[PBEsol] orthorhombic cesium lead tribromide, ε_[010] = -1.6%, uniaxial: volume = 36.6 Å³ per atom [experimental value: unstrained CsPbBr3 (Pnma): volume 39.66 Å³/atom (293 K, diffraction)]
[HSE06] Pb₂ScBiSn₂O₉ (space group Cmmm), keeping the Ba₂ScBiSn₂O₉ lattice: calculated smallest direct gap = 3.094 eV, median energy of the optical transitions = 6.603 eV
[r²SCAN] Rb₂CaSe₂O₈ (space group R-3m): volume = 15.6 Å³ per atom
[SevenNet-0 (machine-learned potential)] Fe₂CoNi intermetallic (space group P4/mmm) (remark: without LO-TO splitting): highest zone-center phonon frequency = 268 cm⁻¹